Simulation summary

| Crystal | Space group | Case | Theory | Remark | Result | lab value |
|---|---|---|---|---|---|---|
| La2Hf2O7 | C2/m | - | DFT-HSE06 | without LO-TO splitting | top zone-centre optical mode 802 cm⁻¹ | La2Hf2O7 (pyrochlore, Fd-3m): highest zone-centre phonon 755 cm⁻¹ (powder, highest Raman-active mode, F2g, Raman spectroscopy) |
| GeO2 | Pna21 | -1% [100] uniaxial strain | DFT-HSE06 | - | calculated energy band gap 5.70 eV | unstrained GeO2 (rutile, P42/mnm): optical gap 5.35 eV (direct-allowed transition) |
| KZrF5 | Immm | (001) in-plane biaxial strain of -0.5% | PET-MAD-S 1.6 (machine-learned potential) | - | atomic volume 19.9 Å³ per atom | unstrained KZrF5 (P-1): volume 13.64 Å³/atom (293 K, diffraction) |
| TaNbC2 | Pmmn | - | MACE-MPA-0 (machine-learned potential) | - | heat of formation -0.59 eV per atom | - |
| MgZrPdZn | F-43m | - | PET-OMat-S (machine-learned potential) | - | incompressibility 103 GPa | - |
| Sr2GeO4 | Ama2 | (010) in-plane biaxial strain of -3% | DFT-r2SCAN | - | lattice parameter a 7.678 Å; unit cell dimension b 9.772 Å; cell parameter along the c axis 5.705 Å; ρ_calc 4.840 g/cm³; mean nearest-neighbour (NN) spacing 1.939 Å; smallest first-neighbour distance of oxygen 1.752 Å | - |
| TiPdGe | P-62m | (0001) in-plane biaxial strain of +2.4% | DFT-r2SCAN | - | lowest q = 0 optical phonon frequency ν_opt (minus sign if imaginary) 72.48 cm⁻¹ | - |
| TlGa3Al2N6 | P3m1 | - | DFT-r2SCAN | - | hole eff. mass (directional harmonic avg.) 0.542 m_0 | - |